In$_{6}$PSb$_{5}$ in Pmm2 | HSE | computed minimum direct energy gap 0.156 eV
Zr$_{2}$GaC in R$\bar{3}$m | PET-MAD-S 1.6 (machine-learned potential) | Voigt–Reuss–Hill shear modulus 82.22 GPa | Hill Young's modulus E$_{H}$ 202.9 GPa | C11 268.9 GPa | C12 56.21 GPa | C13 58.67 GPa | C33 257.9 GPa
CoPd$_{5}$ in P$\bar{6}$2m | optB88-vdW+SOC | magnetic moment per atom 0.63 μ_B/atom
CaLaPdCu in Amm2 | HSEsol | computed band gap 0.00 eV
Sn$_{2}$Si$_{3}$Ge$_{3}$ in Cm | CAM-B3LYP | computed band gap 3.17 eV
LuBiO$_{3}$ in R$\bar{3}$ | r²SCAN (remark: without LO-TO splitting) | highest optical phonon frequency at Γ 572 cm-1
YIr2Al3 in P6/mmm | HSE | density of states N(E) averaged over approximately E$_{F}$ ± 0.2 eV 0.440 states/eV per atom
double perovskite Ba2MgWO6 in Fm-3m | r²SCAN (remark: without LO-TO splitting) | highest optical phonon frequency at Γ 811 cm-1; vs measured: highest zone-centre phonon 812 cm⁻¹ (powder, Raman)
Cd$_{3}$Be$_{3}$S$_{5}$Te in P3m1 | r²SCAN | volume 21.0 Å3/atom
SnGe$_{2}$Si$_{7}$ in R3m | GFN1-xTB (tight binding) | computed band gap 0.00 eV
WNi$_{2}$ in P6/mmm | HSE | density of states N(E) averaged over approximately E$_{F}$ ± 0.2 eV 0.505 states/eV per atom | mean carrier speed at the Fermi energy 6.533 10⁵ m/s | Voigt–Reuss–Hill shear modulus 102.4 GPa | Hill Young's modulus E$_{H}$ 273.8 GPa | C11 450.6 GPa | C12 232.1 GPa
LaRhP in I4$_{1}$md | r²SCAN | unit-cell edge length a 4.144 Å | unit cell dimension c 14.36 Å | crystallographic density D$_{x}$ 7.346 g/cm3 | mean nearest-neighbor separation 2.633 Å | minimum first-shell distance around P 2.390 Å | longest P bond length in the first coordination shell 2.399 Å; vs measured: a = 4.185 Å
hexagonal MnCoGe in P6$_{3}$/mmc, (10$\bar{1}$0) in-plane biaxial strain of +1.6% | PET-OMat-S (machine-learned potential) (remark: without LO-TO splitting) | highest optical phonon frequency at Γ 284 cm-1
InAl3Ga2N6 in Cm, +3% biaxial strain in the (001) plane | PET-OMAD-S+D3(BJ) (machine-learned potential) | volume 11.8 Å3/atom
Rb3ReO4 in I-42m, on the lattice of Cs3ReO4 | GGA-PBEsol (remark: without LO-TO splitting) | highest optical phonon frequency at Γ 820 cm-1
Cd$_{6}$S$_{3}$Se$_{2}$Te in R3m | AM05 (remark: doubtful: it includes the strain energy of another functional's geometry) | E$_{form}$ -0.53 eV atom⁻¹